Computed values

Crystal  Space group  System  Functional  Remark  Calculated band gap [eV]  observed
CuAlSe2 (copper aluminum diselenide)  #115  same cell size and shape as CuAlS2  N12-SX  -  2.32  unstrained CuAlSe2 (I-42d): band gap = 2.7 eV
HfPd10Ta  #12  -  vdW-DF-cx  -  0.00  -
CdZr  #129  -  LAK  -  0.00  -
CaCd3F8  Pm-3m  -  DFT-PBEsol  -  3.48  -
chalcopyrite CuInSe2  I-42d  +1.6% uniaxial strain along [110], other dimensions held  DFT-PBEsol  -  0.00  unstrained CuInSe2 (chalcopyrite, I-42d): band gap = 1.06 eV (direct)
B2GeO6Pb  #148  same cell size and shape as CaB2GeO6  B3LYP  -  5.64  -
InAl7As5P3  R3m  -  DFT-HSE06  -  1.36  -
Ga2GeTe  #122  -  GLLB-SC  -  0.58  -
TaWSSe3  P3m1  -  r2SCAN+D3(BJ)  -  0.00  -
B2Ir2LuN  #139  -  HISS  -  0.00  -
HfPbSi2CGe3  Cm  -  DFT-PBEsol  -  0.00  -
C2Ge2Ti3V  #156  -  DFT-PBEsol  -  0.00  -
C3N2Zr6  #12  -  WC  -  0.00  -
AgCdCuSe4Si  #82  +3.6% [110] uniaxial strain  DFT-HSE06  -  1.23  -
TiRuCuSn  I-4m2  on the lattice of TiRuIrSn  DFT (LDA)  -  0.00  -
AlMn3V2  #65  -0.8% [100] uniaxial strain  DFT-r2SCAN  doubtful  0.00  -
GaHf3Ru2  #123  -  DFT-r2SCAN  -  0.00  -
C2Ga2TaTi3  #156  -  BLYP  -  0.00  -
KRb3SeSO6  P3m1  -  PBE0-1/3  -  7.06  -
CuCNS  P63mc  -0.5% biaxial strain in the (10-10) plane  DFT-HSE06  -  3.24  unstrained CuCNS (P63mc): band gap = 3.6 eV
CdMgPbSnTe4  #10  -  DFT-r2SCAN  -  0.00  -
H2HfSe  #31  -2% [100] uniaxial strain  DFT-HSE06  -  0.70  -
Ag2GeS3  #9  (010) plane strained biaxially by +1%  MGGAC  -  1.30  unstrained Ag2GeS3 (Cmc21): band gap = 2.04 eV (powder, UV-vis diffuse reflectance)
InHCl2  R-3m  -  DD-r2SCANH+SOC  -  5.04  -
BaAg2SiS2Te2  C2  +1.6% biaxial strain in the (001) plane  DFT-HSE06  -  1.75  -
ordered Si0.1Ge0.9  #119  -  DFT-HSE06  -  0.87  -
CoIn3Ni2  #123  -  DFT-HSE06  -  0.00  -
Ga6As5Sb  Pmm2  -  DFT-PBEsol  -  0.00  -
CsS2Y  #166  same cell size and shape as CsLaS2  DFT-PBEsol  -  2.22  -
Rh5W  #189  -  DFT-HSE06  -  0.00  -
chalcopyrite zinc silicon nitride  -  -  DFT-HSE06  -  4.66  -
K2Li2SeTe  #99  -  DFT-r2SCAN  -  3.00  -